Simulation summary

| compound | space group | system | method | remark | result | experiment |
|---|---|---|---|---|---|---|
| platinum ruthenium nickel silicide Pt2RuNiSi4 | Pm | at 12 GPa | DFT (PBE) | - | mean atomic volume 13.4 Å³ per atom | - |
| Cd5ZnS5Se | P3m1 | at 1 GPa | DFT (PBE) | - | computed bandgap energy 0.74 eV | - |
| TiO2 (titanium dioxide) | P3_221 | +1.6% uniaxial strain along [1-100] | r2SCAN meta-GGA | doubtful | direction-averaged hole mass mh (harmonic mean) 1.751 m_0 | unstrained TiO2 (anatase, I41/amd): hole mass 0.8 m_e (298 K) |
| yttrium indium nitride YInN2 | P3m1 | - | PW91 | doubtful | direction-averaged hole mass mh (harmonic mean) 0.461 m_0 | - |
| In8Se5S3 | P3m1 | - | PBE+D3(BJ) | - | mean atomic volume 28.1 Å³ per atom | - |
| Cu3As (tricopper arsenide) | Pm-3m | - | SCAN | - | computed bandgap energy 0.00 eV | - |
| intermetallic CoAuCuIn | F-43m | - | PET-OMat-S (machine-learned potential) | - | G_Hill 25.48 GPa; Hill Young's modulus EH 71.52 GPa; second-order elastic constant C11 126.2 GPa; second-order elastic constant C12 122.1 GPa; second-order elastic constant C44 75.41 GPa; Poisson's ratio νH in the Hill approximation 0.404 | - |
| MnB2 (manganese diboride) | P6/mmm | +2.25% biaxial strain in the (0001) plane, other dimensions held | AM05 | - | DOS near EF (about ±0.4 eV) 0.266 states/eV per atom; largest single-site spin moment (m_max) 2.289 μB | unstrained MnB2 (P6/mmm): ordered moment 2.6 μB (for Mn, 77 K) |
| Nb2AsP | Imm2 | - | AM05 | - | formation energy from the elements -0.90 eV/atom | - |
| zirconium molybdenum hafnium silicide Zr2MoHfSi4 | Pm | - | DFT-LDA | - | mean atomic volume 16.0 Å³ per atom | - |
| niobium molybdenum sulfide NbMoS4 | P2/m | - | DFT-LDA | - | DOS near EF (about ±0.2 eV) 0.489 states/eV per atom | - |
| K2FeCoSe4 | C2 | - | DFT (PBE) | - | formation energy from the elements -0.67 eV/atom | - |
| Mg2Au3Zn | R-3m | - | DFT (PBE) | - | DOS near EF (about ±0.2 eV) 0.354 states/eV per atom | - |
| ScGe2SbTe5 | P3m1 | +0.5% biaxial strain in the (0001) plane | rev-vdW-DF2 | - | unit-cell parameter a 4.235 Å; c-axis length 16.99 Å; mass density 5.976 g/cm3; mean nearest-neighbor separation 2.937 Å; minimum first-shell coordination distance d_min of Sc 2.891 Å; longest Sc–X distance (X = first-shell neighbor) 3.021 Å | - |
| strontium hafnium ruthenium oxide Sr2HfRuO6 | C2/m | +4.5% biaxial strain in the (001) plane | DFT (PBEsol) | - | mean atomic volume 13.3 Å³ per atom | - |
| MgAl2S4 (magnesium thioaluminate) | Fd-3m | - | SevenNet-0+D3(BJ) (machine-learned potential) | - | mean atomic volume 18.4 Å³ per atom | MgAl2S4 (Pnma): volume 19.10 Å³/atom (diffraction) |